Computed values

We ran PBE+D3(BJ) on Sb2Se2Te (space group No. 160) ((0001)-plane biaxial strain: -2%) and found that its lattice constant a is 4.025 Å, its lattice constant c is 29.22 Å, its density is 6.430 g/cm³, its mean distance to the nearest neighbour is 2.891 Å, its shortest distance from Te to its first shell of neighbours is 2.949 Å and its longest distance from Te to its first shell of neighbours is 2.949 Å. Measurements on unstrained Sb2Se2Te (R3m) find a = 4.112, c = 29.495 Å (diffraction).
When SnPtS4 (space group No. 156) is calculated with optB88-vdW, the mean electron mass is 0.55 electron masses.
When Ca2FeO3F (space group No. 129) is calculated with r²SCAN, the largest spin moment on one atom is 3.910 μB.
When ScGaAl2O6 (space group No. 6) is calculated with RPBE, the calculated smallest direct gap is 3.618 eV.
We ran r²SCAN on Ruddlesden-Popper Sr2TiO4 and found that its calculated smallest direct gap is 2.612 eV.
When RuNiAl2 (space group P4/mmm) (-1.5% uniaxial strain along [100]) is calculated with PET-OMat-S (machine-learned potential), the energy relative to the unstrained cell is 1.824 meV/atom and the uniaxial stress, positive in tension is -2.996 GPa.
When SiO2 (space group No. 15) is calculated with r²SCAN, the calculated smallest direct gap is 6.418 eV. In the lab, SiO2 (P42/mnm) shows an optical gap of 8.75 eV (single crystal, 290 K, optical absorption threshold).
We ran r²SCAN on YZrNO2 (space group No. 51) and found that its calculated smallest direct gap is 1.504 eV.
When HgZnTe2 (space group No. 156) is calculated with PBE, the lowest optical phonon at the zone centre (negative if imaginary) is 24.54 cm⁻¹.
When marcasite-type OsP2 (+2% axial strain along [100] at fixed cross-section) is calculated with PBEsol, the mean distance to the nearest neighbour is 2.300 Å, the shortest distance from Os to its first shell of neighbours is 2.351 Å and the longest distance from Os to its first shell of neighbours is 2.395 Å.
We ran rev-vdW-DF2 on Cr2PtSe2Te4 (space group No. 156) and found that its lattice constant a is 3.847 Å, its lattice constant c is 16.68 Å, its density is 7.512 g/cm³, its mean distance to the nearest neighbour is 2.622 Å, its shortest distance from Te to its first shell of neighbours is 2.671 Å and its longest distance from Te to its first shell of neighbours is 2.724 Å.
We ran PET-MAD-S 1.6 (machine-learned potential) on Pb2SSe (space group No. 10) ((010)-plane biaxial strain: +1%) (remark: without LO-TO splitting) and found that its top optical phonon is 200 cm⁻¹.
When Cu3Au3Sn2 (space group No. 187) ((10-10)-plane biaxial strain: -0.8%) is calculated with PBEsol (remark: doubtful), the shortest distance from Au to its first shell of neighbours is 2.700 Å.
When TaNbO5 (space group No. 63) is calculated with PBE, the mean electron mass is 0.41 electron masses.
When CdZn2SeTe2 (space group Cm) (+1.2% biaxial strain in the (010) plane) is calculated with PBEsol, the calculated smallest direct gap is 0.560 eV.
We ran PBEsol+D3 on AuAlS2 (space group P63/mmc) and found that its calculated band gap is 1.4 eV.